DFT results

| Crystal | Space group | System | Method | Remark | Result | experiment |
|---|---|---|---|---|---|---|
| monoclinic C6H2Cl2O4 | P21/c | external pressure of 3 GPa | r2SCAN | - | computed minimum direct band gap 0.976 eV | - |
| monoclinic PtAu5 | P2/m | - | BEEF-vdW | doubtful: it includes the strain energy of another functional's geometry | E_f 0.1 eV per atom | - |
| Mo3C2 | Cmcm | - | PBEsol | - | E_f -0.1 eV per atom | Mo3C2 (phase not stated): formation enthalpy = -64 kJ/mol |
| Bi2O2S | Pnnm | +1.5% biaxial strain in the (100) plane, other dimensions held | HSE06 | - | average nearest-neighbor distance 2.349 angstrom; minimum distance from O to its nearest neighbors 2.189 angstrom; maximum distance from O to its first-shell neighbors 2.458 angstrom | - |
| tetragonal ScPdLiAl | I-4m2 | - | BEEF-vdW | without LO-TO splitting | highest phonon wavenumber at q = 0 (without LO–TO splitting) 442 cm⁻¹ | - |
| orthorhombic HfZrO2Se2 | Pmm2 | external pressure of 6 GPa | PBEsol | - | cell parameter a 3.872 angstrom; lattice parameter b 3.879 angstrom; cell parameter along the c axis 7.395 angstrom; mass per unit volume 6.873 g/cm^3; average nearest-neighbor distance 2.187 angstrom; minimum distance from Hf to its nearest neighbors 1.953 angstrom | - |
| triclinic C11H6ClO3P | P-1 | external pressure of 1.5 GPa | r2SCAN+D3(BJ) | - | average volume per atom 10 Å3/atom | C11H6ClO3P (P-1) at ambient pressure: volume = 11.48 Å³/atom (143 K, diffraction) |
| Cd4Sb2Se | I4/mmm | - | PET-OMAD-S (machine-learned potential) | - | E_f 0.2 eV per atom | - |
| hexagonal V5Ge | P-62m | - | r2SCAN+rVV10 | - | E_f 0.0 eV per atom | - |
| monoclinic La4MoSbSe2 | P2/m | - | AM05 | doubtful: it includes the strain energy of another functional's geometry | E_f -0.9 eV per atom | - |
| Y2FeCoGe4 | C2 | - | LDA | - | DOS near E_F (about ±0.4 eV) 0.757 states/eV per atom | - |
| tetragonal Mo4Ag | I4/m | - | LDA | - | E_f 0.3 eV per atom | - |